First-principles data

crystal  space group  system  functional  remark  result  measured
RbKCu2O4  Amm2  (010)-oriented surface, thickness t = 11.7 Å  PW91  -  valence band maximum below the vacuum level 3.6 eV  -
Pd2Si  P-62m  (10-10) surface, 16.8 Å film  revPBE  doubtful: it includes the strain energy of another functional's geometry  E_surf 1.4 J/m²  -
ordered ReSi0.5Ge0.5  P2_1  -  PET-OMat-S (machine-learned potential)  -  volume 15 Å3/atom  -
BiSbSe2Te  R3m  2D form, number of layers: 2  r2SCAN+D3(BJ)  -  average nearest-neighbor distance ⟨d_NN⟩ 2.898 Å; z_max − z_min of the atomic positions 17.12 Å; average spacing between adjacent layers 9.920 Å  -
ordered Zr0.5Ti0.5Si  P2_1/m  (010)-oriented surface, thickness t = 3.7 Å  PET-MAD-S 1.6 (machine-learned potential)  -  E_surf 1.9 J/m²  -
Pt4SSe7  Pm  -  DFT-PBEsol  doubtful: it includes the strain energy of another functional's geometry  formation energy per atom -0.4 eV atom⁻¹  -
PbCdSSe  R3m  (11-20)-oriented surface, thickness t = 8.2 Å  HSE03  -  conduction band minimum below the vacuum level 3.4 eV  -
Sc3C2F  P-3m1  (11-20)-oriented surface, thickness t = 5.0 Å  DFT-PBEsol  -  E_surf 2.4 J/m²  -
RuRhAl2  P4/mmm  neutral rhodium vacancy, pure-element reservoirs, 32-atom supercell  DFT-PBE  doubtful: it includes the strain energy of another functional's geometry  formation energy E_f 2.2 eV  -
Ti2HfCN2  I4/mmm  (110) surface, 8.8 Å film  RPBE  -  DOS within ~0.2 eV of E_F 0.298 states/eV per atom  -
MgCd2HgSe4  Cm  -  HSE06@PBE  -  calculated E_g^dir 1.443 eV  -
HfVO4  P2_1  (001)-oriented surface, thickness t = 9.9 Å  DFT-HSE06  doubtful: the step to a band edge, which was taken from another method's bands, may not hold here  calculated band gap 2.1 eV  -
LaOBiSe2  -  2D form  PBEsol+D3(BJ)  doubtful: it includes the strain energy of another functional's geometry  formation energy per atom -1.6 eV atom⁻¹  -
Sr2TiTaO6  P4/mmm  neutral strontium vacancy, pure-element reservoirs, 30-atom supercell  MACE-MPA-0 (machine-learned potential)  -  formation energy E_f 2.1 eV  -
MoSi  P2_13  (001)-oriented surface, thickness t = 7.3 Å  DFT-PBE  -  DOS within ~0.2 eV of E_F 0.745 states/eV per atom  -
ordered Sn0.75Ge0.25Se2  P-3m1  -  optB86b-vdW  doubtful: it includes the strain energy of another functional's geometry  formation energy per atom -0.3 eV atom⁻¹  -
MgAg3  I4/mmm  -  DFT-PBEsol  -  a-axis length 4.068 Å; lattice parameter c 8.195 Å; theoretical density 8.521 g/cm³; average nearest-neighbor distance ⟨d_NN⟩ 2.876 Å; minimum atomic pair distance r_min 2.876 Å  -
Ti2N2O  Cc  -  MACE-MPA-0 (machine-learned potential)  -  volume 11 Å3/atom  -
TaW6  I4/mmm  -  DFT-PBE  -  a-axis length 3.197 Å; lattice parameter c 22.43 Å; theoretical density 18.59 g/cm³; average nearest-neighbor distance ⟨d_NN⟩ 2.755 Å; average nearest-neighbor distance around Ta (CN = 8) 2.804 Å  -
MgSiO3 (magnesium metasilicate)  C2/m  -  DFT-PBE  without LO-TO splitting  top zone-centre optical mode 1006 cm⁻¹  MgSiO3 (R-3): highest zone-centre phonon = 802 cm⁻¹ (powder, 293 K, Raman spectroscopy)
ZrSnSSe3  Cm  sheet, 2 layers  DFT (LDA)  doubtful  conduction band minimum below the vacuum level 5.5 eV  -
Au2O3  Fdd2  (010) surface, 9.6 Å film  DFT (LDA)  -  conduction band minimum below the vacuum level 6.7 eV  -
Li4GeSiS6  Cm  (010) surface, 17.7 Å film  DFT-PBE  -  valence band maximum below the vacuum level 5.9 eV  -
AlAs (aluminum arsenide)  -  -  DFT (LDA)  -  calculated widest gap in the density of states around E_F 1.432 eV; calculated energy gap between occupied and unoccupied states 1.432 eV  band gap = 2.13 eV (zincblende, 300 K)
Al3AsSb2  P3m1  (11-20)-oriented surface, thickness t = 6.4 Å  DFT-PBE  doubtful: the gap is so narrow that the bands may be crossed or inverted  calculated band gap 0.1 eV  -
ordered GaTe0.75S0.25  P3m1  -  PET-OMat-S+D3(BJ) (machine-learned potential)  -  G_H 16.57 GPa; E_Hill 40.70 GPa; elastic tensor component C11 73.64 GPa; elastic tensor component C12 19.47 GPa; elastic tensor component C13 7.18 GPa; elastic tensor component C33 32.10 GPa  -
ordered PtSi0.5Ge0.5  Pmc2_1  (010)-oriented surface, thickness t = 6.1 Å  DFT-PBE  -  average nearest-neighbor distance ⟨d_NN⟩ 2.384 Å; slab thickness between the outermost nuclei 4.535 Å; minimum atomic pair distance r_min 2.330 Å  -
CuPt-ordered Ga0.5Al0.5As  -  tellurium-on-arsenic substitution (next to 1 Al and 3 Ga), 1 out of 14  DFT-r2SCAN  doubtful: it includes the strain energy of another functional's geometry  ΔE_sub 1.4 eV  -
MgSn5O6  Pmm2  2D form, number of layers: 2  r2SCAN+D3(BJ)  doubtful  conduction band minimum below the vacuum level 3.6 eV  -
NiB  Cmcm  (001) surface, 8.9 Å film  DFT-PBEsol  -  E_surf 2.8 J/m²  -
ordered SnS1.5Se0.5  P3m1  phosphorus-on-sulfur substitution (site 3 of 3), 1 out of 12  DFT (LDA)  doubtful  net spin magnetization integrated over the cell 0.446 μB; largest atomic spin magnetic moment 0.038 μB  -
Ti2CSn MAX phase  P6_3/mmc  neutral native carbon interstitial, 32-atom supercell, +1.6% in-plane biaxial strain, (0001)-oriented in the ordered crystal's frame  DFT-r2SCAN  -  DOS within ~0.4 eV of E_F 0.475 states/eV per atom  -